Simulation summary

According to N12-SX, NaTlSe2 (sodium thallium selenide) (space group No. 166) has a theoretical direct gap Eg,dir of 0.948 eV.
According to DD-RSH-CAM, SiS2 (space group No. 137) has a theoretical direct gap Eg,dir of 3.511 eV.
According to DD-PBE0, Ba2STe (space group P4/mmm) has a theoretical direct gap Eg,dir of 2.789 eV.
According to DD-r2SCANH, MgCdZn2S4 (space group Amm2) has a theoretical direct gap Eg,dir of 3.698 eV.
At the DSH level, HfSiO4 (space group I41/amd) (+2% biaxial strain in the (001) plane) shows a theoretical direct gap Eg,dir of 8.853 eV.
According to GW (G0W0 from HSE06), BaTiAs2O8 (space group C2/m) has a theoretical direct gap Eg,dir of 5.670 eV.
Experimentally, unstrained CdSe (α, P63mc) has a band gap of 1.74 eV (298 K). According to DFT-LDA, wurtzite CdSe (space group P63mc) (+0.75% uniaxial strain along [11-20]) has a theoretical direct gap Eg,dir of 0.406 eV.
According to HSE06 hybrid DFT, RbBa2TaO5 (space group Immm) has a theoretical direct gap Eg,dir of 4.841 eV, an isotropic shear modulus μ (Hill approximation) of 36.78 GPa, a Young's modulus E in the Hill approximation of 96.76 GPa, a polycrystalline Poisson's ratio ν (Hill average) of 0.315, a longitudinal wave velocity of the polycrystalline aggregate of 4.596 km s⁻¹ and a shear sound speed (polycrystalline) of 2.387 km s⁻¹.
When CdO (Fm-3m) is measured, the smallest direct gap is 2.28 eV (100 K, thermoreflectance). At the mBJ level, CdO (cadmium oxide) (space group No. 160) shows a theoretical direct gap Eg,dir of 1.533 eV.
According to WC, SiTe2 (space group No. 122) (under uniaxial strain of +1.6% in the [001] direction) has a theoretical direct gap Eg,dir of 1.373 eV.
At the PBEsol+D3 level, Al2TeSe (space group No. 160) shows a theoretical direct gap Eg,dir of 1.271 eV.
According to DD-RSH-CAM, Ba2CaSe3 (barium calcium selenide) (space group No. 164) (at the lattice parameters of Ba2CaS3) has a theoretical direct gap Eg,dir of 3.362 eV.
At the HSE06 hybrid DFT level, NaGeO6I (space group No. 149) shows a theoretical direct gap Eg,dir of 4.927 eV.
At the HSE06 hybrid DFT level, CaWO4 (calcium tungsten oxide) (space group No. 13) shows a theoretical direct gap Eg,dir of 5.068 eV.
At the SOGGA level, AlB2N3 (space group No. 119) (biaxially strained by +1% in the (001) plane, cell otherwise fixed) shows a theoretical direct gap Eg,dir of 3.274 eV.
According to HSE06 hybrid DFT, MgTiIrAl (space group F-43m) (+1.6% biaxial strain in the (001) plane) has a theoretical direct gap Eg,dir of 1.795 eV.
At the DD-r2SCANH+SOC level, KBiW2O8 (potassium bismuth tungsten oxide) (space group No. 82) shows a theoretical direct gap Eg,dir of 4.896 eV.
At the r2SCAN meta-GGA level, Rb2NaRhI4Br2 (space group No. 12) (under 1 GPa) shows a theoretical direct gap Eg,dir of 1.568 eV.
At the HSE03 level, GeSi3 (space group P-4m2) (at 3 GPa) shows a theoretical direct gap Eg,dir of 1.024 eV.
According to B3PW91, perovskite CsCaCl3 has a theoretical direct gap Eg,dir of 7.269 eV.
According to HSE06 hybrid DFT, Li2LaScTe4 (lithium lanthanum scandium telluride) (space group No. 10) (at the lattice parameters of Li2LaYTe4) has a theoretical direct gap Eg,dir of 1.657 eV.
According to DFT (PBEsol), InAlGa2P4 (indium aluminum gallium phosphide) (space group No. 38) has a theoretical direct gap Eg,dir of 1.311 eV.
According to B3LYP, CsKH2 (space group R3m) (on the lattice of CsRbH2) has a theoretical direct gap Eg,dir of 4.099 eV.
In experiments on ScNbO4 (P2/c), the optical gap is 4.8 eV (from a fit with excitons, not a Tauc plot, at room temperature, by diffuse reflectance, on a powder). At the HISS+SOC level, ScNbO4 (space group P2/c) (on the lattice of AlNbO4) shows a theoretical direct gap Eg,dir of 5.806 eV.